Formula  Symmetry  System  observed  Theory  Remark  Result
4H-ZnS  P63mc  -  -  PBE+D3(BJ)  doubtful: it includes the strain energy of another functional's geometry  E − E(R3m) 0.68 meV atom⁻¹
CdS  P63mc  -  CdS (hexagonal, P63mc): formation enthalpy -161.9 kJ/mol  rev-vdW-DF2  -  formation energy -0.72 eV atom⁻¹
InGaNSb  No. 156  -  -  PBE+D3  -  DOS within ~0.2 eV of E_F 0.209 states/eV per atom
ordered BaZr0.5Ti0.5O3  No. 38  shear strain of +3.38% between the [010] and [100] directions  unstrained BaZr0.5Ti0.5O3 (alloy, Pm-3m): band gap 3.3 eV (diffuse reflectance)  DFT-HSE06  -  calculated bandgap energy 4.18 eV